Relaxed structures from a DFT study of cubic SrTiO3 (Pm-3m) with Si on 6.25% of the Ti sites (1.0×10²¹ cm⁻³); periodic array of neutral dopants, at the undoped r2SCAN lattice

They can include metastable forms, forms that only their symmetry keeps from distorting, and reference structures, such as a clean host or a free molecule. Many lattices were held, and may come from another functional.

A doped cell (48 O, 1 Si, 16 Sr and 15 Ti atoms), relaxed in r2SCAN on the undoped crystal's lattice:
80
Lattice="0 7.8133 7.8133 7.8133 0 7.8133 7.8133 7.8133 0" pbc="T T T"
Sr 0.017 0.021 0.02
Sr 3.889 3.89 0.017
O 1.958 1.953 0.115
O 1.957 0.114 1.955
O 0.118 1.953 1.953
Si 1.949 1.954 1.954
O 3.797 1.953 1.955
O 1.957 3.793 1.954
O 5.85 3.901 1.96
O 3.905 5.845 1.954
Ti 5.859 5.861 1.953
O 7.822 5.873 1.957
O 5.877 7.818 1.951
O 1.956 1.955 3.794
Sr 3.89 0.017 3.892
O 5.852 1.948 3.902
Sr 0.017 3.887 3.887
Sr 3.889 3.89 3.891
O 1.957 5.845 3.904
O 5.86 5.865 3.906
O 9.771 5.873 3.903
Sr 7.831 7.834 3.887
O 5.878 9.764 3.905
O 3.905 1.955 5.844
O 1.954 3.902 5.849
O 9.771 7.819 5.846
O 7.822 9.766 5.85
Ti 9.766 9.767 5.815
Ti 5.859 1.954 5.861
O 7.821 1.952 5.876
O 5.864 3.904 5.856
O 9.767 3.902 5.876
O 0.005 5.862 5.861
Ti 1.952 5.861 5.86
O 3.906 5.859 5.866
Ti 5.86 5.86 5.859
O 7.818 5.862 5.86
Ti 9.766 5.86 5.859
O 11.719 5.858 5.864
O 1.957 7.819 5.874
O 5.862 7.817 5.868
O 13.673 7.817 5.867
O 3.904 9.769 5.876
Ti 5.86 9.767 5.86
O 5.867 11.717 5.859
O 5.876 1.958 7.819
Sr 7.831 3.887 7.833
O 9.767 5.848 7.82
O 1.954 5.875 7.82
O 5.865 5.856 7.819
Sr 3.889 7.831 7.831
Sr 7.816 7.818 7.817
Sr 11.713 7.818 7.818
O 5.849 9.772 7.821
O 9.774 9.766 7.798
Sr 7.816 11.717 7.817
Sr 11.713 11.716 7.818
O 5.865 13.668 7.819
O 5.876 3.903 9.772
O 7.822 5.847 9.771
Ti 9.767 5.816 9.766
O 3.905 5.876 9.767
Ti 5.86 5.86 9.766
O 5.85 7.82 9.764
O 9.772 7.797 9.769
Ti 5.805 9.767 9.767
O 7.805 9.766 9.766
Ti 9.757 9.768 9.766
O 11.744 9.766 9.769
Ti 13.708 9.767 9.766
O 9.773 11.736 9.767
Ti 9.766 13.72 9.767
O 5.861 5.867 11.719
Sr 7.816 7.818 11.717
Sr 11.714 7.818 11.716
O 9.77 9.768 11.738
Sr 7.816 11.716 11.716
Sr 11.714 11.715 11.716
Ti 9.766 9.767 13.719
Ti 13.674 13.673 13.673
